{"formula": "anatase (titania)", "case": "+0.5% biaxial strain in the (110) plane", "xc": "GLLB-SC", "calculated smallest direct gap [eV]": 4.566, "experiment": "unstrained TiO2 (anatase, I41/amd): smallest direct gap 3.5 eV"}
{"formula": "IrMoO5", "sg": "Amm2", "case": "+1.6% biaxial strain in the (001) plane, other dimensions held", "xc": "DFT-PBEsol", "density of states within about 0.2 eV of the Fermi level [states/eV per atom]": 0.296, "mean in-plane stress, positive in tension [GPa]": 8.813}
{"formula": "Pb3Si5Ge8", "sg": "Pmm2", "xc": "PET-MAD-S 1.6 (machine-learned potential)", "lowest optical phonon at the zone centre (negative if imaginary) [cm⁻¹]": 23.28}
{"formula": "MgZnSe2", "sg": "R-3m", "case": "-1% uniaxial strain along [0001]", "xc": "HSE06@PBE", "calculated band gap [eV]": 1.09}
{"formula": "α-diselenium dibromide", "case": "at 8 GPa", "xc": "DFT (LDA)", "volume [Å³/atom]": 21.2, "experiment": "SeBr (Aea2) at ambient pressure: volume 31.48 Å³/atom (diffraction)"}
{"formula": "HfVO4", "sg": "Pc", "xc": "SevenNet-0 (machine-learned potential)", "volume [Å³/atom]": 11.0}
{"formula": "Hg2Ga", "sg": "P-62m", "case": "on the lattice of Ag2Ga", "xc": "DFT-PBE", "density of states within about 0.2 eV of the Fermi level [states/eV per atom]": 0.327}
{"formula": "post-perovskite sodium magnesium fluoride", "case": "started as Cmc21", "xc": "PET-MAD-S 1.6 (machine-learned potential)", "shear modulus (Hill average) [GPa]": 38.43, "Young's modulus (Hill average) [GPa]": 97.99, "energy relative to the Pnma structure [meV/atom]": 27.32, "Poisson's ratio (Hill average)": 0.275, "longitudinal speed of sound in a polycrystal [km/s]": 6.232, "transverse speed of sound in a polycrystal [km/s]": 3.471, "experiment": "NaMgF3 (orthorhombic perovskite, Pnma): shear modulus 46.7 GPa (single crystal, 298 K, isotropic average)"}
{"formula": "BiSbSTe2", "sg": "Cm", "case": "+1.6% biaxial strain in the (100) plane", "xc": "PET-OMat-S+D3(BJ) (machine-learned potential)", "volume [Å³/atom]": 30.1}
{"formula": "Ho2Cr12As7", "sg": "Pm", "xc": "DFT-PBE", "lattice constant a [Å]": 9.776, "lattice constant b [Å]": 3.817, "lattice constant c [Å]": 9.811, "β of the conventional cell [°]": 119.5}
{"formula": "Ba2TiPbO6", "sg": "Amm2", "xc": "HSEsol", "calculated band gap [eV]": 1.74}
{"formula": "HfGeZrTiO8", "sg": "I-4", "case": "+2.4% biaxial strain in the (001) plane, other dimensions held", "xc": "DFT-PBEsol", "calculated band gap [eV]": 3.05}